DFT results

formula, symmetry, case, experimental value, theory, remark, result
InAl3As4, Cm, -, -, SevenNet-l3i5+D3(BJ) (machine-learned potential), -, atomic volume 24.2 Å3/atom
In2BSbAs2, Imm2, -, -, PET-OMat-S (machine-learned potential), -, enthalpy of formation 0.03 eV per atom
Ga3InN4, Cmmm, -, "In0.25Ga0.75N (alloy, wurtzite, P63mc): band gap 2.71 eV (film, spectroscopic ellipsometry)", PW91, doubtful: the gap is so narrow that the bands may be crossed or inverted, theoretical band gap 0.14 eV
MnZnSe2, C2/m, +2% biaxial strain in the (001) plane, -, DFT-LDA, -, highest spin moment of any atom 4.450 Bohr magnetons